Computed values

Ag3CuI4 in R-3m by GFN1-xTB (tight binding) => G_H 18.64 GPa, Young's modulus E in the Hill approximation 50.87 GPa, elastic modulus C11 85.96 GPa, elastic modulus C12 47.02 GPa, elastic modulus C13 53.37 GPa
In3GaPSb3 in Amm2 by PET-MAD-S 1.6 (machine-learned potential) => G_H 23.61 GPa, Young's modulus E in the Hill approximation 60.91 GPa, Poisson's ratio ν_H in the Hill approximation 0.290, empirical Vickers hardness estimate 3.565 GPa, v_L (polycrystal) 3.834 km s⁻¹, transverse wave speed c_T in a polycrystalline solid 2.084 km s⁻¹
rhombohedral AlC2CuO6 in R-3 by PBEsol => G_H 24.81 GPa, Young's modulus E in the Hill approximation 69.21 GPa, elastic modulus C11 262.0 GPa, elastic modulus C12 89.79 GPa, elastic modulus C13 59.85 GPa
B2 TiZn in Pm-3m by PBEsol => G_H 50.42 GPa, Young's modulus E in the Hill approximation 133.5 GPa, elastic modulus C11 145.7 GPa, elastic modulus C12 116.8 GPa, elastic modulus C44 108.2 GPa, Poisson's ratio ν_H in the Hill approximation 0.324
monoclinic Pb3PtSe2Te2 in Pm by SevenNet-0 (machine-learned potential) => G_H 11.82 GPa, Young's modulus E in the Hill approximation 31.27 GPa, Poisson's ratio ν_H in the Hill approximation 0.323, v_L (polycrystal) 2.334 km s⁻¹, transverse wave speed c_T in a polycrystalline solid 1.194 km s⁻¹, elastic Debye temperature θ_D 127.1 K
zinc-blende GeSi in F-43m by GFN1-xTB (tight binding) => G_H 39.29 GPa, Young's modulus E in the Hill approximation 100.6 GPa, energy relative to the Cm phase 11.32 meV per atom
bcc V by MEAM (force field) => G_H 52.25 GPa, Young's modulus E in the Hill approximation 141.3 GPa, elastic modulus C11 233.0 GPa, elastic modulus C12 121.8 GPa, elastic modulus C44 50.11 GPa, Poisson's ratio ν_H in the Hill approximation 0.352 [measured: shear modulus 46.4 GPa, Young's modulus 130 GPa (293 K), C11 229 GPa (bcc), C12 119 GPa (single crystal, 300 K), C44 42.6 GPa (single crystal, 300 K), Poisson's ratio 0.361 (bcc, polycrystal)]
orthorhombic Bi2NbTa in Imm2 by LDA (remark: doubtful) => G_H 43.20 GPa, Young's modulus E in the Hill approximation 116.7 GPa, Poisson's ratio ν_H in the Hill approximation 0.351, v_L (polycrystal) 3.815 km s⁻¹, transverse wave speed c_T in a polycrystalline solid 1.828 km s⁻¹, elastic Debye temperature θ_D 217.7 K
In4PAs3 in I-42m by PBE => G_H 26.55 GPa, Young's modulus E in the Hill approximation 67.88 GPa, elastic modulus C11 74.40 GPa, elastic modulus C12 39.27 GPa, elastic modulus C13 39.47 GPa, elastic modulus C33 74.38 GPa
monoclinic AlIn3N6Sc2 in P2/m by SevenNet-l3i5 (machine-learned potential) => G_H 90.34 GPa, Young's modulus E in the Hill approximation 232.4 GPa, Poisson's ratio ν_H in the Hill approximation 0.286, v_L (polycrystal) 6.870 km s⁻¹, transverse wave speed c_T in a polycrystalline solid 3.761 km s⁻¹, elastic Debye temperature θ_D 548.2 K
Sc5In2N7 in I4/mmm by PET-OMat-S (machine-learned potential) => G_H 123.7 GPa, Young's modulus E in the Hill approximation 302.4 GPa, elastic modulus C11 376.3 GPa, elastic modulus C12 67.14 GPa, elastic modulus C13 112.9 GPa, elastic modulus C33 298.3 GPa
monoclinic EuMg4Sb4Sr in P2/m by PET-OMat-S (machine-learned potential) => G_H 25.46 GPa, Young's modulus E in the Hill approximation 62.16 GPa, Poisson's ratio ν_H in the Hill approximation 0.221, v_L (polycrystal) 3.967 km s⁻¹, transverse wave speed c_T in a polycrystalline solid 2.375 km s⁻¹, elastic Debye temperature θ_D 251.0 K
tetragonal PTa in I41md by PBEsol => G_H 125.3 GPa, Young's modulus E in the Hill approximation 315.9 GPa, elastic modulus C11 375.3 GPa, elastic modulus C12 181.0 GPa, elastic modulus C13 144.6 GPa, elastic modulus C33 307.3 GPa
cubic MnSn3Te4 in Pm-3m by SevenNet-0 (machine-learned potential) (remark: not the ground state) => G_H 14.78 GPa, Young's modulus E in the Hill approximation 37.76 GPa, elastic modulus C11 85.69 GPa, elastic modulus C12 -0.47 GPa, elastic modulus C44 5.79 GPa, Poisson's ratio ν_H in the Hill approximation 0.277
rhombohedral GePb4 in R-3m by MACE-MPA-0 (machine-learned potential) => G_H 5.92 GPa, Young's modulus E in the Hill approximation 16.63 GPa, elastic modulus C11 37.34 GPa, elastic modulus C12 25.05 GPa, elastic modulus C13 24.76 GPa, elastic modulus C33 40.31 GPa
trigonal C3Hf2Ti in P-3m1 by PET-OMAD-S (machine-learned potential) => G_H 167.5 GPa, Young's modulus E in the Hill approximation 404.3 GPa, elastic modulus C11 449.1 GPa, elastic modulus C12 118.5 GPa, elastic modulus C13 126.8 GPa, elastic modulus C33 424.2 GPa